Computed values

| Formula | Space group | Case | experimental value | Method | Remark | Highest-frequency Γ mode without LO–TO splitting [cm-1] |
|---|---|---|---|---|---|---|
| TaS2 (tantalum disulphide) | - | sheet, biaxial in-plane strain ε = +1.2% | - | PBEsol | without LO-TO splitting | 390 |
| RhNiCu | Fmm2 | - | - | PET-OMat-S (machine-learned potential) | without LO-TO splitting | 248 |
| PtS2 (platinum disulphide) | P-3m1 | (0001) biaxial strain, ε = +1% | PtS2 (P-3m1): highest zone-centre phonon 343 cm⁻¹ (film, Raman) | PBE+D3(BJ) | without LO-TO splitting | 325 |
| zinc-blende ZnO | - | (111) biaxial strain, ε = +2% | unstrained ZnO (P63mc): highest zone-centre phonon 551.7 cm⁻¹ (single crystal, 10 K, inelastic neutron scattering) | Tersoff (force field) | without LO-TO splitting | 642 |
| cassiterite (tin(IV) oxide) | - | uniaxial strain ε = +0.75% along [001] | unstrained SnO2 (rutile, P42/mnm): highest zone-centre phonon 782 cm⁻¹ (single crystal, B2g) | PBE | without LO-TO splitting | 705 |
| VSiC2 | P6_3mc | - | - | PBEsol | without LO-TO splitting | 769 |
| ordered Sn0.2Si0.8C | I-4m2 | - | - | PET-MAD-S 1.6 (machine-learned potential) | without LO-TO splitting | 874 |
| ZrHfGe2 | Immm | - | - | PET-OMat-S (machine-learned potential) | without LO-TO splitting | 240 |
| 2H-copper aluminum dioxide | - | - | CuAlO2 (rhombohedral delafossite, R-3m): highest zone-centre phonon 767.2 cm⁻¹ (Raman spectroscopy) | rigid-ion Morse (force field) | without LO-TO splitting | 979 |
| MgZnSe2 | P4/mmm | - | - | PBEsol | without LO-TO splitting | 244 |
| MgGe2ZrO5 | P3m1 | - | - | rVV10 | without LO-TO splitting | 674 |
| In2Ga2SbAs3 | Pm | - | - | PBEsol | without LO-TO splitting | 254 |
| TiSi | Cmmm | - | - | PET-OMAD-S (machine-learned potential) | without LO-TO splitting | 368 |
| SiO2 | I41/amd | -1.6% uniaxial strain along [100] | unstrained SiO2 (P42/mnm): highest zone-centre phonon 966.2 cm⁻¹ (Raman) | PBE | without LO-TO splitting | 948 |
| GaAl2B2As5 | Imm2 | - | - | MACE-MPA-0+D3(BJ) (machine-learned potential) | without LO-TO splitting | 457 |
| GaBNP | P-6m2 | -1% biaxial strain in the (0001) plane | - | PBE+D3(BJ) | without LO-TO splitting | 1002 |
| fluorite-type cobalt disilicide | Fm-3m | uniaxial strain ε = -0.5% along [111] | - | LDA | without LO-TO splitting | 357 |
| TaNi2 | I4/mmm | 10 GPa | - | EAM (force field) | doubtful: it relaxed to a cell whose proportions differ from the given one's by over 8%; without LO-TO splitting | 278 |
| KTlSnF6 | P3m1 | - | - | SevenNet-0 (machine-learned potential) | without LO-TO splitting | 518 |
| Se | P3121 | at 1.5 GPa | Se (trigonal, P3121) at ambient pressure: highest zone-centre phonon 233 cm⁻¹ (vibrational spectroscopy) | PBE+D4 | without LO-TO splitting | 201 |
| Li2PdO2 | Immm | +3% biaxial strain in the (100) plane | - | PET-OMat-S (machine-learned potential) | without LO-TO splitting | 523 |
| InGa2YN4 | P-42m | - | - | SevenNet-0 (machine-learned potential) | without LO-TO splitting | 571 |
| B4Al4N5P3 | Pm | - | - | PET-OMat-S (machine-learned potential) | without LO-TO splitting | 1012 |
| HfGeN2 | P4/mmm | - | - | MACE-MPA-0 (machine-learned potential) | without LO-TO splitting | 296 |
| Heusler Rh2CuSn | - | - | - | PBEsol | without LO-TO splitting | 212 |
| HfTa2O6 | P-3m1 | - | - | MACE-MPA-0 (machine-learned potential) | doubtful: it relaxed to a cell whose proportions differ from the given one's by over 8%; without LO-TO splitting | 522 |
| Th3Si2 | P4/mbm | (100) biaxial strain, ε = +1% | - | PBEsol | without LO-TO splitting | 339 |
| ZrGeO4 (zirconium orthogermanate) | C2/m | - | ZrGeO4 (I41/a): highest zone-centre phonon 802 cm⁻¹ (powder, Raman spectroscopy) | rigid-ion Morse (force field) | doubtful: it relaxed to a cell whose proportions differ from the given one's by over 8%; without LO-TO splitting | 1005 |
| RbKCd2F6 | Fm-3m | - | - | SevenNet-l3i5 (machine-learned potential) | without LO-TO splitting | 476 |
| strontianite (strontium carbonate) | - | - | highest zone-centre phonon 1546 cm⁻¹ (298 K, Raman spectroscopy) | PBEsol | without LO-TO splitting | 1541 |
| diamond-cubic germanium | - | - | highest zone-centre phonon 300.7 cm⁻¹ (diamond, single crystal, 298 K, Raman scattering) | PBE | without LO-TO splitting | 275 |
| BaCuTiO4 | I4mm | - | - | MACE-MPA-0 (machine-learned potential) | without LO-TO splitting | 661 |